{"formula": "YScGaN3", "sg": "P3m1", "case": "+1% uniaxial strain along [1-100]", "xc": "PET-OMat-S (machine-learned potential)", "cell volume per atom [Å³/atom]": 12}
{"formula": "Ga3AgAs2S2", "sg": "No. 115", "xc": "HSE06 hybrid DFT", "cell volume per atom [Å³/atom]": 22}
{"formula": "CuAgSi2N2O2", "sg": "Pm", "xc": "r2SCAN meta-GGA", "cell volume per atom [Å³/atom]": 13}
{"formula": "titanium zirconium tin sulfide TiZrSnS6", "sg": "No. 8", "case": "-1.6% biaxial strain parallel to (001)", "xc": "rVV10", "cell volume per atom [Å³/atom]": 22}
{"formula": "intermetallic ZnAg", "sg": "No. 166", "xc": "DFT-LDA", "cell volume per atom [Å³/atom]": 15, "experiment": "ZnAg (Pm-3m): volume 15.72 Å³/atom (diffraction)"}
{"formula": "Zn3CdS3Se", "sg": "No. 160", "xc": "Stillinger-Weber (force field)", "cell volume per atom [Å³/atom]": 22}
{"formula": "cuprous cyanide", "sg": "No. 160", "xc": "DFT-LDA", "remark": "doubtful: it relaxed to a cell whose proportions differ from the given one's by over 8%", "cell volume per atom [Å³/atom]": 13}
{"formula": "barium strontium oxide Ba2Sr2O3", "sg": "No. 35", "xc": "MACE-MPA-0+D3(BJ) (machine-learned potential)", "cell volume per atom [Å³/atom]": 29}
{"formula": "calcium magnesium oxide", "sg": "No. 59", "case": "+0.8% biaxial strain parallel to (001)", "xc": "AM05", "cell volume per atom [Å³/atom]": 12}
{"formula": "Al2InB2N5", "sg": "No. 44", "xc": "HSE06 hybrid DFT", "cell volume per atom [Å³/atom]": 9}
{"formula": "Pb3SeTe2", "sg": "No. 164", "xc": "HISS", "cell volume per atom [Å³/atom]": 32}
{"formula": "chalcopyrite copper gallium telluride", "case": "-1.5% [110] uniaxial strain", "xc": "r2SCAN meta-GGA", "cell volume per atom [Å³/atom]": 27}
{"formula": "platinum nickel silicide PtNiSi4", "sg": "No. 166", "xc": "DFT-LDA", "cell volume per atom [Å³/atom]": 14}
{"formula": "CdZn3Te4", "sg": "P-4m2", "xc": "Stillinger-Weber (force field)", "cell volume per atom [Å³/atom]": 30}
{"formula": "intermetallic IrCu", "sg": "No. 99", "xc": "r²SCAN+SOC", "cell volume per atom [Å³/atom]": 13}
{"formula": "potassium niobium fluoride K2NbF4", "sg": "No. 139", "xc": "PET-MAD-S 1.6 (machine-learned potential)", "cell volume per atom [Å³/atom]": 17}
{"formula": "RbNa5H6", "sg": "P-62m", "xc": "r2SCAN meta-GGA", "cell volume per atom [Å³/atom]": 16}
{"formula": "intermetallic Ni3Cu", "sg": "No. 123", "xc": "MS2", "cell volume per atom [Å³/atom]": 11}
{"formula": "Al3InAs2Sb2", "sg": "No. 160", "case": "at 6 gigapascals", "xc": "HSE06 hybrid DFT", "cell volume per atom [Å³/atom]": 25}
{"formula": "Ga3NPAs", "sg": "No. 156", "case": "at 10 gigapascals", "xc": "GGA-PBEsol", "cell volume per atom [Å³/atom]": 16}
{"formula": "copper indium aluminum telluride Cu2InAlTe4", "sg": "No. 82", "xc": "HSE06 hybrid DFT", "cell volume per atom [Å³/atom]": 29}
{"formula": "scandium indium gallium nitride Sc3In2GaN6", "sg": "No. 156", "xc": "r²SCAN+D3(BJ)", "cell volume per atom [Å³/atom]": 14}
{"formula": "YLu3Sb2S2", "sg": "Cm", "xc": "r2SCAN meta-GGA", "cell volume per atom [Å³/atom]": 24}
{"formula": "KH2SI", "sg": "No. 51", "xc": "mBEEF", "cell volume per atom [Å³/atom]": 32}
{"formula": "intermetallic AlNb2MoW2", "sg": "No. 12", "xc": "HSE06 hybrid DFT", "cell volume per atom [Å³/atom]": 16}
{"formula": "tin telluride Sn5Te", "sg": "No. 12", "xc": "r2SCAN meta-GGA", "cell volume per atom [Å³/atom]": 28}
{"formula": "hafnium aluminum carbide HfAlC2", "sg": "No. 123", "case": "-1.2% [001] uniaxial strain", "xc": "MS0", "cell volume per atom [Å³/atom]": 11}
{"formula": "delta-GaSe", "sg": "P63mc", "case": "+2% uniaxial strain along [11-20]", "xc": "rVV10", "cell volume per atom [Å³/atom]": 26, "experiment": "unstrained GaSe (P63mc): volume 24.41 Å³/atom (diffraction)"}
{"formula": "intermetallic CsK3Au2Bi2", "sg": "No. 6", "xc": "r2SCAN meta-GGA", "cell volume per atom [Å³/atom]": 38}
{"formula": "magnesium lanthanum hafnium oxide MgLa2HfO6", "sg": "No. 146", "xc": "GGA-PBEsol", "cell volume per atom [Å³/atom]": 13}
{"formula": "Cd5SSeTe3", "sg": "No. 8", "xc": "r2SCAN meta-GGA", "cell volume per atom [Å³/atom]": 32}
{"formula": "HfV3C4", "sg": "Pm-3m", "xc": "DFT-LDA", "cell volume per atom [Å³/atom]": 9}